Simulation summary

Task: estimate the PBEsol+DMFT result for CdFe6Ta (P4/mmm).
Answer: max. long-lived d moment (PM state) 1.721 Bohr magnetons and largest unscreened (instantaneous) d-shell local moment 2.278 Bohr magnetons

Task: estimate the r2SCAN result for LuGe (lutetium monogermanide) (Cmcm).
Answer: density of states N(E) averaged over approximately EF ± 0.2 eV 0.403 states/eV per atom, average Fermi velocity 5.638 10⁵ m/s, modulus of rigidity (Hill average) 58.78 GPa, modulus of elasticity (Hill average) 145.0 GPa, Voigt-Reuss-Hill Poisson ratio ν_VRH 0.233 and polycrystalline longitudinal sound velocity 4.149 km s⁻¹

Q: What does r2SCAN give for BiSn2Au4Sb (Fmmm)?
A: The density of states N(E) averaged over approximately EF ± 0.4 eV is 0.446 states/eV per atom.

Q: What does HSE06 give for Al7Ti (Fm-3m)?
A: The density of states N(E) averaged over approximately EF ± 0.2 eV is 0.541 states/eV per atom.

Q: What does TM give for MgPbSrH6 (P3m1) (+3.6% shear, axes [0001] and [1-100])?
A: The calculated minimum direct band gap is 2.360 eV.

Task: estimate the AM05 result for Sc5Sb4Te (I4/m).
Answer: formation energy per atom -1.0 eV/atom

Task: estimate the LDA result for YPt2Sn (P63/mmc) (-3% uniaxial strain along [1-100]).
Answer: calculated bandgap energy 0.0 eV

Task: estimate the WC result for Al5CoMn4 (P4/mmm) (+1% (001) biaxial strain, out-of-plane dimension fixed).
Answer: magnetization M 0.9 μB per atom

Task: estimate the r2SCAN result for chalcostibite copper antimony disulphide (under uniaxial strain of -3.6% in the [010] direction, other dimensions fixed).
Answer: strain-induced change in total energy 9.910 meV/atom and uniaxial stress (tension positive) -4.191 GPa

Task: estimate the PBEsol result for Mo2Co5Rh (Amm2) (+3% biaxial strain in the (010) plane).
Answer: unit-cell edge length a 4.205 angstrom, length of lattice vector b 5.050 angstrom, cell parameter along the c axis 9.093 angstrom, ρ_calc 10.14 g/cm³, mean nearest-neighbour (NN) spacing 2.505 angstrom and d_min(Mo–first shell) 2.508 angstrom

Q: What does r2SCAN+rVV10 give for MgLa3Ru (Pm-3m) (+1% biaxial strain in the (001) plane)?
A: The mean atomic volume is 34 A^3/atom.

Q: What does PBEsol give for Al2NiPt (Fm-3m)?
A: The c44 is 102.9 GPa and the Voigt-Reuss-Hill Poisson ratio ν_VRH is 0.380.

Q: What does PBEsol give for Mg3BN3 (magnesium boronitride) (P4/mmm) (uniaxial [001] strain of +0.5%)?
A: The strain-induced change in total energy is 0.189 meV/atom and the uniaxial stress (tension positive) is 1.270 GPa.

Task: estimate the HSE06 result for Al7N2P2As3 (Cm).
Answer: ρ_calc 3.364 g/cm³, mean nearest-neighbour (NN) spacing 2.178 angstrom, unit-cell edge length a 12.20 angstrom, length of lattice vector b 3.711 angstrom, cell parameter along the c axis 11.01 angstrom and conventional unit cell angle β 94.18 degrees

Task: estimate the mBEEF result for MoZrTi2Te8 (P2/m).
Answer: magnetization M 0.2 μB per atom

Q: What does PBEsol give for IrFe2B3 (R32)?
A: The softest optical mode frequency at q = 0 (negative if unstable) is 232.0 1/cm.

As measured, TaB2 (P6/mmm) has a bulk modulus of 336.3 GPa (AlB2-type hexagonal, powder, equation of state from high-pressure X-ray diffraction).
Q: What does PET-OMat-S (machine-learned potential) give for hexagonal tantalum diboride?
A: The bulk modulus is 292 GPa.

Q: What does vdW-DF3-opt1 give for WVNb2 (P4/mmm)?
A: The mean atomic volume is 16 A^3/atom.

Task: estimate the r2SCAN result for Al2Ga3Hf3 (Pmmm).
Answer: bulk modulus 113 GPa

In experiments on Ar (solid, Fm-3m), the electron mass is 0.45 m_e (from Wannier series of methyl iodide impurity, impurity absorption spectra).
Q: What does LDA give for body-centered cubic argon?
A: The electron effective mass is 0.50 m_0.

Q: What does PBEsol+D3 give for Ca4Zn2As2BiSb (Cm) (remark: doubtful: it includes the strain energy of another functional's geometry)?
A: The formation energy per atom is -0.9 eV/atom.

Q: What does vdW-DF-cx give for Sn2CuNi8Co (P3m1)?
A: The magnetization M is 0.3 μB per atom.

Task: estimate the rev-vdW-DF2 result for V2NbS2Se4 (P3m1) (spin-unpolarized).
Answer: ΔE with respect to the FM-initialized state 48.08 meV per V atom

As measured, FeB (Pnma) has a band gap of 0 eV (a metal, no gap).
Q: What does LDA (VWN) give for FeB (iron monoboride) (Pnma) (FM spin arrangement)?
A: The calculated bandgap energy is 0.0 eV.

Task: estimate the r2SCAN result for Mn4SnSe8 (R-3m) (spins ferromagnetic).
Answer: mean atomic volume 24 A^3/atom

Task: estimate the AK13 result for paraelectric barium monoaluminate (uniaxial [0001] strain of +2.4%).
Answer: electron effective mass 1.74 m_0

Task: estimate the MACE-MPA-0 (machine-learned potential) result for NiW3Ti2 (C2) (remark: doubtful).
Answer: mean atomic volume 15 A^3/atom

Q: What does MACE-MPA-0 (machine-learned potential) give for MoW3Ge2Si6 (Pm) (uniaxial [010] strain of +1%)?
A: The mean atomic volume is 14 A^3/atom.

Q: What does LDA give for C6H16ClN (P31c) (at 2 GPa)?
A: The calculated bandgap energy is 5.9 eV.

Q: What does rVV10 give for Sb4SeS (P-3m1)?
A: The formation energy per atom is -0.1 eV/atom.

Q: What does HSE06 give for delafossite CuYO2 (R-3m)?
A: The calculated minimum direct band gap is 4.068 eV.

Q: What does PBEsol+SOC give for AmI3 (americium(III) iodide) (P6_3/m) (remark: doubtful)?
A: The density of states N(E) averaged over approximately EF ± 0.2 eV is 1.533 states/eV per atom.